Compound, Space group, Case, experiment, Theory, Remark, Result
Cd3Hg3Se5Te, P3m1, -, -, DFT-PBEsol, -, C44 12.54 GPa; ν_VRH 0.368; polycrystalline P-wave velocity 3.161 km/s; v_t (polycrystal) 1.445 km/s; Debye temperature from elastic wave velocities 157.1 K
chalcopyrite CdGeAs2, I-42d, -, -, PET-MAD-S 1.6 (machine-learned potential), -, mean atomic volume 25.3 A^3/atom
Ti2FeAl3, R-3m, -, -, DFT-PBEsol, -, mean atomic volume 14.6 A^3/atom
CdTl4P4S, R3m, -, -, DFT-PBEsol, without LO-TO splitting, highest-frequency Γ mode without LO–TO splitting 305 1/cm
potassium azide, P4/mmm, -, KN3 (I4/mcm): volume = 16.62 Å³/atom (diffraction), SevenNet-l3i5+D3(BJ) (machine-learned potential), -, mean atomic volume 17.2 A^3/atom
YZrAs2, R-3m, at the lattice parameters of YZrP2, -, optB88-vdW, -, lowest optical-branch frequency at the BZ center (negative for an imaginary mode) 157.8 1/cm
CdPbPAs, R3m, at the lattice parameters of CdSnPAs, -, DFT-r2SCAN, -, mean nearest-neighbour (NN) spacing 2.567 Å; average of the 4 shortest interatomic distances from the Pb site 2.684 Å
HgZn4Te5, I-4, -, -, PET-OMAD-S (machine-learned potential), -, C44 28.16 GPa; ω_max(Γ) of the simulation cell 184.8 1/cm; ν_VRH 0.312; polycrystalline P-wave velocity 3.437 km/s; v_t (polycrystal) 1.797 km/s; Debye temperature from elastic wave velocities 194.4 K
LuOI, P4/nmm, -, -, HSE06+D3(BJ), doubtful: it includes the strain energy of another functional's geometry, formation energy from the elements -3.06 eV atom⁻¹
WSnO4, Pnna, -, -, DFT-PBEsol, -, lowest optical-branch frequency at the BZ center (negative for an imaginary mode) 27.19 1/cm
ZrNiAl-type LaPdSn, -, [11-20] axis strained uniaxially by +1.5%, -, DFT-r2SCAN, -, mean atomic volume 24.2 A^3/atom
SiC, P-6m2, +1% uniaxial strain along [11-20], "unstrained SiC (4H, P63mc): thermal conductivity = 345 W/(m K) (single crystal, along c, 300 K, semi-insulating); unstrained SiC (phase not stated): thermal conductivity = 4.9 W/(cm K) (substrate); unstrained SiC (α, P63mc): thermal conductivity = 490 W/(m K) (in the basal plane)", rev-vdW-DF2, doubtful: two programs disagree under rev-vdW-DF2, orientation-averaged phonon thermal conductivity at 300 K 88.53 W m⁻¹ K⁻¹; phonon thermal conductivity perpendicular to the c-axis at 300 K 130.4 W m⁻¹ K⁻¹; c-axis lattice thermal conductivity at 300 K 4.820 W m⁻¹ K⁻¹; mean κ_lat of the monoisotopic crystal at T = 300 K 90.67 W m⁻¹ K⁻¹
CaTiNi2, P4/mmm, -, -, DFT-r2SCAN, -, "density of states N(E) averaged over approximately E_F ± 0.2 eV 0.677 states/eV per atom; avg. Fermi velocity v_F 3.350 10⁵ m/s; orientationally averaged unscreened plasma frequency 4.194 eV; bare in-plane plasma frequency ω_p,ab 4.642 eV; intraband plasma energy for polarisation parallel to the c axis 3.112 eV; orientationally averaged ρλ figure of merit 11.83 10⁻¹⁶ Ω m²"
MgCd2HgTe4, Amm2, -, -, r2SCAN+D3(BJ), -, electron effective mass 0.08 m₀
Bi3Sb3WO12, R3, -, -, r2SCAN+D3(BJ), -, formation energy from the elements -1.57 eV atom⁻¹
BaSr2Si6, R-3, -, -, DFT-r2SCAN, -, density ρ 3.664 g/cc; mean nearest-neighbour (NN) spacing 2.692 Å; lattice constant a 6.930 Å; c lattice constant 15.72 Å; average distance between Ba and its 6 nearest neighbours 3.245 Å; average distance between Sr and its 6 nearest neighbours 3.204 Å
CaZnOS, P63mc, -, -, DFT-r2SCAN, -, lowest optical-branch frequency at the BZ center (negative for an imaginary mode) 70.52 1/cm
Al5N3P2, R3m, -, -, DFT-PBEsol, without LO-TO splitting, highest-frequency Γ mode without LO–TO splitting 710 1/cm
La2SrSnO6, R-3, -, -, DFT (LDA), -, mean atomic volume 15.0 A^3/atom
NaYO2, P63/mmc, +2% uniaxial strain along [11-20], unstrained NaYO2 (C2/c): volume = 13.62 Å³/atom (diffraction), DFT-PBEsol, -, mean atomic volume 14.0 A^3/atom
CaAlSb, I4/mmm, -, -, PET-OMAD-S (machine-learned potential), without LO-TO splitting, highest-frequency Γ mode without LO–TO splitting 263 1/cm
Ti5Ir, Cmmm, -, -, DFT-r2SCAN, -, formation energy from the elements -0.36 eV atom⁻¹
Al2Si2O7, C2/m, -, -, r2SCAN-L, -, calculated electronic band gap 5.87 eV
gadolinium vanadate, P4/nbm, -3% axial strain along [110] at fixed cross-section, -, DFT-r2SCAN, -, largest on-site spin moment 6.933 μB; strain energy 7.489 meV/atom; uniaxial stress σ (positive in tension) -6.812 GPa